formula  symmetry  case  functional  result  experiment
MgCaLi2F6  R3  -  HSE  calculated Eg (direct) 9.699 eV  -
TiHf4S5Se5  P3m1  +1% biaxial strain parallel to (0001)  HSE06+D3(BJ)  calculated Eg (direct) 0.829 eV  -
N  R-3c  at 2 GPa  HSE06+D3  calculated Eg (direct) 8.964 eV  N2 (Pa-3): optical gap = 8.5 eV (film, 6 K, VUV absorption)
SnLiNO  Pmmn  -  DD-RSH-CAM  calculated Eg (direct) 2.750 eV  -
InGa4AlAs6  Pmm2  on the lattice of InGa4AlP6  HSEsol  calculated Eg (direct) 1.752 eV; 50th-percentile optical transition energy 5.093 eV  -
C6H8O4  P1  4 GPa  GW (G₀W₀@HSE06)  calculated Eg (direct) 6.823 eV  -
TaLaO4  Pbca  -2.4% biaxial strain parallel to (001)  DD-r2SCANH  calculated Eg (direct) 5.002 eV  -
CBrN  I4mm  -  LDA  calculated Eg (direct) 4.854 eV  -
C28H14O6  P21/c  at 8 GPa  HSE06+D3(BJ)  calculated Eg (direct) 0.906 eV; hole effective mass (harmonic mean over directions) 1.376 m0  -
C10H7F2N3O  P-1  at 1.5 GPa  PBEsol+D3(BJ)  calculated Eg (direct) 3.070 eV  -
SnCa2O4  Pbam  -1.5% biaxial strain parallel to (010)  HSEsol  calculated Eg (direct) 4.604 eV  unstrained SnCa2O4 (Pbam): band gap = 5.05 eV
Rb2KCs3O6  Imm2  -1.2% biaxial strain parallel to (001)  HSE  calculated Eg (direct) 3.274 eV; hole effective mass (harmonic mean over directions) 2.023 m0; strain-induced change in total energy 1.323 meV per atom; average in-plane normal stress (+ tensile, − compressive) -0.598 GPa  -
rhombohedral double perovskite TaBiBa2O6  -  6 GPa  GW (G₀W₀@PBEsol)  calculated Eg (direct) 3.467 eV; 50th-percentile optical transition energy 8.265 eV  TaBiBa2O6 (R-3): band gap = 3.2 eV (film, 40 nm, optical absorption)
1T-TiS2  -  -1% uniaxial deformation along [0001]  HSE06+D3(BJ)  calculated Eg (direct) 1.158 eV  -
C7H6As2  P2_1  -  DSH  calculated Eg (direct) 3.620 eV  -
Al2O3  Pnma  -  r2SCANh  calculated Eg (direct) 5.391 eV  Al2O3 (sapphire, R-3c): band gap = 9.0 eV (300 K)